Fe2PtPdNi4 (P4/mmm, no. 123); HISS; calculated band gap: 0.00 eV
TiRu6Si5 (Cmmm, no. 65), -1% uniaxial strain along [010]; HSE; volume: 12.4 Å³/atom
Ca3Zn (Cmcm, no. 63); MACE-MPA-0 (machine-learned potential); energy of formation: -0.14 eV/atom
Ba3ZnAlSn2 (Imm2, no. 44); r²SCAN+D3(BJ)-ATM+SOC; volume: 35.1 Å³/atom
ZrTi2GeO8 (Cm, no. 8), at 2.5 GPa; GLLB-SC; mean electron mass: 1.50 m_e
Sn3Ge2SiN8 (R3m, no. 160), -0.5% uniaxial strain along [1-100]; r²SCAN; volume: 11.2 Å³/atom
MgAl2GeO6 (R3, no. 146); rigid-ion Morse (force field); shear modulus (Hill average): 110.1 GPa; Young's modulus (Hill average): 284.7 GPa; elastic constant C11: 413.6 GPa; elastic constant C12: 169.3 GPa; elastic constant C13: 120.7 GPa; elastic constant C33: 415.6 GPa
Au2SnSb (P4/mmm, no. 123); r²SCAN; lattice constant a: 4.028 Å; lattice constant c: 5.701 Å; density: 11.39 g/cm³; mean distance to the nearest neighbour: 2.848 Å; shortest distance from Sn to its first shell of neighbours: 2.848 Å; longest distance from Sn to its first shell of neighbours: 2.851 Å
HfGeSi2O8 (Pm); r²SCAN; mean electron mass: 0.65 m_e
Nb2BiN6 (C2/m, no. 12), on the lattice of Nb2BiO6; OFR2; density of states within about 0.2 eV of the Fermi level: 0.984 states/eV per atom
InGa3P3Sb (P3m1, no. 156); GGA-PBEsol; energy of formation: -0.21 eV/atom
Bi4SSeTe4 (Cm); r²SCAN+D3(BJ); calculated band gap: 0.95 eV
SnSeTe (C2/m), -1% biaxial strain in the (100) plane; DFT-LDA; volume: 27.1 Å³/atom
SnHfS3Te (P3m1, no. 156); HSE (remark: doubtful: it includes the strain energy of another functional's geometry); energy of formation: -0.92 eV/atom
SnHfO4 (Cc); r²SCAN; density: 3.427 g/cm³; mean distance to the nearest neighbour: 1.925 Å; lattice constant a: 10.87 Å; lattice constant b: 6.271 Å; lattice constant c: 10.90 Å; β of the conventional cell: 109.5 °
Co4ZnAl3 (P4/mmm); DFT-LDA; calculated band gap: 0.00 eV
AuZn5 (P-62m, no. 189); HSE; calculated band gap: 0.00 eV
Fe2B (I4/mcm, no. 140), -2.4% biaxial strain in the (001) plane; r²SCAN+rVV10 (remark: doubtful); volume: 8.8 Å³/atom; vs experiment: unstrained Fe2B (I4/mcm): volume 9.24 Å³/atom (diffraction)
NiGa2 (P4/mmm, no. 123); DFT-LDA; volume: 14.3 Å³/atom
In2BiSe (Fd-3m, no. 227); vdW-DF3-opt1 (remark: doubtful: it includes the strain energy of another functional's geometry); energy of formation: -0.17 eV/atom
GeC (P3m1, no. 156); r²SCAN; lowest optical phonon at the zone centre (negative if imaginary): 104.8 cm⁻¹
As2S3 (P21/m, no. 11), on the lattice of Sb2S3; r²SCAN+D4; reflectance at 589 nm: 54.91 %; refractive index at 589 nm: 3.346; extinction coefficient at 589 nm: 3.286; refractive index at 193 nm: 1.203; extinction coefficient at 193 nm: 1.631; vs experiment: unstrained As2S3 (amorphous): refractive index 2.4 (fiber glass)
TaNb2Ni2Al7 (Cm, no. 8), -3% uniaxial strain along [010]; BEEF-vdW; calculated band gap: 0.00 eV
Fe3Pd (P2/m, no. 10); BEEF-vdW; net moment: 2.14 μB/atom
BaLaCuS2Te (Cmcm, no. 63); GGA-PBEsol; mean electron mass: 0.75 m_e
InGa3P2As2 (R3m, no. 160), at 8 GPa; HSE (remark: doubtful: the cell isn't fully relaxed); calculated band gap: 1.38 eV
Ta8In (I4/mmm); HISS; volume: 18.5 Å³/atom
NbSe2 (P63mc, no. 186), +1% uniaxial strain along [11-20]; HSE06+D3(BJ); calculated band gap: 0.00 eV; vs experiment: unstrained NbSe2 (2H, P63/mmc): band gap 0 eV (a metal, no gap)
Ca3Ag2Sn (P4/mmm, no. 123); HISS; density of states within about 0.2 eV of the Fermi level: 0.387 states/eV per atom; Young's modulus (Hill average): 50.84 GPa; elastic constant C13: 29.25 GPa; elastic constant C44: 27.31 GPa
AgBGeS4 (I-4); r²SCAN; elastic constant C13: 51.71 GPa; elastic constant C33: 78.21 GPa; elastic constant C44: 29.32 GPa; Poisson's ratio (Hill average): 0.322; longitudinal speed of sound in a polycrystal: 4.844 km/s; transverse speed of sound in a polycrystal: 2.482 km/s
NiRu3Co2 (Amm2, no. 38), +3% biaxial strain in the (100) plane; PBEsol+DMFT; largest lasting moment of a d shell in the paramagnet: 0.662 μB; largest instantaneous moment of a d shell: 1.628 μB; mass enhancement of the quasiparticles: 1.720
Ag2AlInS2Te2 (C2, no. 5); GGA-PBEsol; energy of formation: -0.39 eV/atom